Formula & Symmetry & System & Functional & Remark & Result & lab value \\
\hline
delafossite CuGaO$_2$ & - & at 7.5 GPa & DFT (r2SCAN) & - & unit-cell edge length a 2.914 angstrom; unit-cell edge length c 17.05 angstrom; density 6.568 g/cm³; average nearest-neighbor distance ⟨d$_{NN}$⟩ 1.864 angstrom; shortest O–neighbor distance in the first coordination shell 1.831 angstrom; d$_{max}$ from O to its first coordination shell 1.962 angstrom & CuGaO2 (3-layer polytype, R-3m) at ambient pressure: a = 2.97, c = 17.17 Å (powder); CuGaO2 (R-3m) at ambient pressure: density = 6.034 g/cm³ (X-ray) \\
ZnCd$_2$S$_3$ & Cmc2$_1$ & - & DFT (r2SCAN) & - & orientationally averaged electronic relative permittivity ε$_r$,∞ 5.423; static refractive index n(0) averaged over directions 2.329 & - \\
BaCaZnAs$_2$ & Cmc2$_1$ & - & DFT (PBEsol) & doubtful & ε(0) 19.8 & - \\
CsRbLi$_4$Br$_6$ & C2/m & - & DFT (PBEsol) & - & ε(0) 12.1 & - \\